At the revPBE level, gamma-titanium monoaluminide (ε_biax = +3% in the (001) plane, all other strains zero) (remark: without LO-TO splitting) shows a top zone-centre optical mode of 267 1/cm.

According to PET-OMAD-S (machine-learned potential), VFe2Al (#225) (remark: without LO-TO splitting) has a top zone-centre optical mode of 386 1/cm.

At the DFT (LDA) level, rock-salt CaSe (Fm-3m) (remark: without LO-TO splitting) shows a top zone-centre optical mode of 192 1/cm. As measured, it has a highest zone-centre phonon of 168 cm⁻¹ (single crystal, infrared reflection).

According to DFT-PBEsol, ScY2AlN4 (#65) (remark: without LO-TO splitting) has a top zone-centre optical mode of 666 1/cm.

At the DFT-PBEsol level, fluorite-type PtGa2 (Fm-3m) (+1.12% shear strain between [110] and [001]) (remark: without LO-TO splitting) shows a top zone-centre optical mode of 170 1/cm.

According to PET-OMAD-S (machine-learned potential), hcp elemental potassium (#194) (remark: without LO-TO splitting) has a top zone-centre optical mode of 80 1/cm.

According to DFT (LDA), NbSiC2 (#115) (remark: without LO-TO splitting) has a top zone-centre optical mode of 709 1/cm.

At the DFT-PBEsol level, AlB2-type lutetium diboride (#191) (remark: without LO-TO splitting) shows a top zone-centre optical mode of 699 1/cm.

At the DFT (r2SCAN) level, CrB-type nickel monoboride (ε_biax = +1% in the (001) plane) (remark: without LO-TO splitting) shows a top zone-centre optical mode of 801 1/cm.

At the DFT-PBEsol level, zircon-type hafnium(IV) silicate (under 12 GPa) (remark: without LO-TO splitting) shows a top zone-centre optical mode of 1080 1/cm. In experiments on HfSiO4 (I41/amd) at ambient pressure, the highest zone-centre phonon is 1022 cm⁻¹ (powder, Raman spectroscopy).

According to GFN1-xTB (tight binding), AlAs (aluminium arsenide) (remark: without LO-TO splitting) has a top zone-centre optical mode of 338 1/cm. Experimentally, it has a highest zone-centre phonon of 363 cm⁻¹ (zinc blende, Raman).

According to DFT-PBEsol, ordered Cd0.5Zn0.5Te (#115) (remark: without LO-TO splitting) has a top zone-centre optical mode of 175 1/cm.

According to DFT (r2SCAN), NiAs-type scandium monotelluride (uniaxial [0001] strain of +2.4%) (remark: without LO-TO splitting) has a top zone-centre optical mode of 207 1/cm.

At the DFT-PBEsol level, CuRhAl2 (P4/mmm) (remark: without LO-TO splitting) shows a top zone-centre optical mode of 334 1/cm.

At the DFT-PBEsol level, calcite calcium carbonate (#167) (remark: without LO-TO splitting) shows a top zone-centre optical mode of 1432 1/cm. Experimentally, CaCO3 (calcite, R-3c) has a highest zone-centre phonon of 1440 cm⁻¹ (powder, film, micro-Raman).

According to DFT-PBEsol, LaZn3 (#221) (remark: without LO-TO splitting) has a top zone-centre optical mode of 154 1/cm.

At the DFT-PBEsol level, hexagonal trilithium antimonide (remark: without LO-TO splitting) shows a top zone-centre optical mode of 424 1/cm.

According to DFT-PBEsol, Zr2Mo2CN (#119) (remark: without LO-TO splitting) has a top zone-centre optical mode of 675 1/cm.

At the DFT-PBEsol level, vacancy-ordered double perovskite caesium hexachloroplatinate (remark: without LO-TO splitting) shows a top zone-centre optical mode of 334 1/cm. In the lab, it shows a highest zone-centre phonon of 335 cm⁻¹ (powder, Raman).

At the DFT-PBEsol level, ThCr2Si2-type BaPd2As2 (remark: without LO-TO splitting) shows a top zone-centre optical mode of 182 1/cm.

At the DFT-PBEsol level, NaSnP (P63mc) (remark: without LO-TO splitting) shows a top zone-centre optical mode of 318 1/cm.

According to DFT (LDA), rock salt lithium hydride (under 5 GPa) (remark: without LO-TO splitting) has a top zone-centre optical mode of 751 1/cm. In experiments on LiH (Fm-3m) at ambient pressure, the highest zone-centre phonon is 592.4 cm⁻¹.

At the DFT-PBEsol level, K2SnF6 (dipotassium hexafluorostannate) (#225) (remark: without LO-TO splitting) shows a top zone-centre optical mode of 552 1/cm.

At the DFT-PBEsol level, Rb3Sb (Fm-3m) (on the lattice of K3Sb) (remark: without LO-TO splitting) shows a top zone-centre optical mode of 99 1/cm.